Computed values

With HSE06, we obtain for CaLu3ON3 in P4/mmm a calculated E_gap of 1.21 eV.

With DD-r2SCANH with spin-orbit coupling, we obtain for Cs3S4Ta in #198 a DD-r²SCANH direct–fundamental gap difference Eg,dir − Eg of 0.02 eV.

Calculations on O4Sr2Zr in #64 with r2SCAN yield a calculated E_gap of 3.97 eV.

With DD-r2SCANH, we obtain for NaAlO2 (sodium aluminate) in #227 a DD-r²SCANH direct–fundamental gap difference Eg,dir − Eg of 0.00 eV.

With r2SCAN, we obtain for Ac2CrH6 in #225 a net spin moment of 0.00 μB per atom.

Calculations on WOF4 in P-1 with r2SCAN+D4 yield a mean atomic volume of 14.5 Å^3/atom. Measurements on WOF4 (C2/m) find a volume of 14.86 Å³/atom (diffraction).

Calculations on F5MnZn in #15 with r2SCAN+U yield a net spin moment of 0.00 μB per atom.

Calculations on N2ScTa in #194 with r2SCAN yield a mean atomic volume of 11.1 Å^3/atom.

Calculations on Heusler GaNbRu2 in #225 with PBEsol yield an E_f of -0.50 eV per atom.

Calculations on LiMnNaO2 in #38 with PBEsol yield a ρ of 3.22 g/cm³.

Calculations on elpasolite Cs2NaYF6 in Fm-3m with r2SCAN+rVV10 yield a net spin moment of 0.00 μB per atom.

Calculations on BeMgTe4Zn2 in #111 with HSEsol yield an E_f of -0.64 eV per atom.

With HSE06+D3, we obtain for CuInTe2 in I-42d a net spin moment of 0.00 μB per atom.

With r2SCAN+U fit to orders, we obtain for F5FeSn in #79 (transition: Néel) a Curie-Weiss temperature from energy mapping of -195 K.

Calculations on CdNa2Pb in #225 with r2SCAN yield a calculated E_gap of 0.00 eV.

Calculations on LaBiTe3 in C2/m with r2SCAN+rVV10 yield an E_f of -0.97 eV per atom.

With r2SCAN, we obtain for Co2EuO6Y in #26 an E_f of -2.43 eV per atom.

With r2SCAN, we obtain for Al8CaFe4 in #139 an E(lowest collinear) − E(noncollinear) of 0.0 meV per magnetic atom, a frozen-geometry noncollinear (NCL) energy gain of 0.0 meV per magnetic atom, a stabilisation energy of non-coplanar magnetic order with respect to the lowest-energy planar or collinear order of 0.0 meV per magnetic atom, an energy gain of the lowest magnetic state found (collinear or noncollinear) over the trial's own order of 0.0 meV per magnetic atom, a m_net per magnetic atom (spins free to rotate) of 1.93 μ_B and a net magnetization μ₀M with unconstrained spin directions of 0.47 T.

Calculations on CsCaNbO4 in I-4 with the learned potential PET-MAD, at its own relaxed structure and not DFT's yield a MLIP-relaxed volume of 25.34 Å^3/atom, a MLFF-predicted E_form after MLFF relaxation of -2.815 eV per atom and a machine-learned force field energy above the hull of competing phases at MLFF-optimised geometries of 92 meV per atom.

With r2SCAN, we obtain for KNbO6Sr3 in #167 a ρ of 4.84 g/cm³, an E_compound − E_competing phases of 28 meV per atom and an atomisation energy per atom of 5.60 eV per atom.

Calculations on CrITe2V in #62 with r2SCAN yield a mean atomic volume of 28.1 Å^3/atom.

With r2SCAN, we obtain for NaAuCO3 in P63/mcm a mean atomic volume of 20.1 Å^3/atom.

Calculations on MgAu2Al in Fm-3m with PBE yield a shear modulus of elasticity of 24 GPa and an elastic modulus (E) of 68 GPa.

With r2SCAN+U, we obtain for BaCrO3 in #194 an E_f of -2.57 eV per atom.

Calculations on AgKTe in #194 with G0W0 with spin-orbit coupling yield a calculated E_gap of 1.49 eV.

Calculations on ClO4SSc in #62 with r2SCAN+rVV10 yield an E_f of -2.32 eV per atom.

Calculations on CaCl3Na in #44 with r2SCAN+rVV10 yield a ρ of 2.14 g/cm³ and an atomisation energy per atom of 3.97 eV per atom.

With r2SCAN, we obtain for Co2Pt in #63 a mean atomic volume of 12.4 Å^3/atom.

Calculations on LiAu2Cl3 in C2221 with HSE06 yield a mean atomic volume of 27.3 Å^3/atom.

Calculations on MgAu(CN)3 in C2/m with r2SCAN yield an E_f of 0.02 eV per atom.

Calculations on PmAg5Zn in I-4m2 with r2SCAN yield a ρ of 9.34 g/cm³ and an electronic DOS g(EF) of 0.344 per eV per atom.

Calculations on MgS2Zn in #33 with r2SCAN yield a ρ of 3.02 g/cm³, an E_compound − E_competing phases of 23 meV per atom and an atomisation energy per atom of 3.58 eV per atom.